{"formula": "BaAu2PbTe4", "sg": "I222", "xc": "rev-vdW-DF2", "remark": "without LO-TO splitting", "highest phonon wavenumber at q = 0 (without LO–TO splitting) [cm^-1]": 164}
{"formula": "cubic BaY2O4", "sg": "No. 227", "xc": "hybrid DFT (HSE06)", "me* [mₑ]": 0.46}
{"formula": "trigonal CsKBiF6", "sg": "No. 156", "xc": "DFT (r2SCAN)", "lowest ω_opt(Γ) (< 0 if imaginary) [cm^-1]": 16.40}
{"formula": "3R beta-CuCNS", "xc": "DFT (r2SCAN)", "formation energy per atom [eV per atom]": 0.10}
{"formula": "WC-type ZrS", "case": "(10-10)-plane biaxial strain: +2%", "xc": "DFT (r2SCAN)", "V/N [Å³/atom]": 18.3, "expt.": "unstrained ZrS (P4/nmm): volume 19.88 Å³/atom (diffraction)"}
{"formula": "LuSi2TaO8", "sg": "I-4", "xc": "DFT (PBEsol)", "static εr": 16.0}
{"formula": "hexagonal RbZnAs", "sg": "No. 194", "xc": "PET-OMat-S (machine-learned potential)", "remark": "without LO-TO splitting", "highest phonon wavenumber at q = 0 (without LO–TO splitting) [cm^-1]": 218}
{"formula": "hexagonal Mo2InC", "sg": "No. 187", "xc": "DFT (r2SCAN)", "formation energy per atom [eV per atom]": 0.08}
{"formula": "tetragonal ScAg2Sb", "sg": "No. 123", "xc": "OFR2", "formation energy per atom [eV per atom]": -0.38}
{"formula": "orthorhombic Al3As2Sb", "sg": "No. 44", "case": "(010)-plane biaxial strain: +1.5%", "xc": "DFT (LDA)", "computed E_gap [eV]": 1.09}
{"formula": "Ag2BiGaO4", "sg": "P-3m1", "xc": "WC", "me* [mₑ]": 0.37}
{"formula": "zinc blende ZnSe", "case": "uniaxial strain ε = +1.5% along [110]", "xc": "DFT (PBEsol)", "lowest ω_opt(Γ) (< 0 if imaginary) [cm^-1]": 205.4}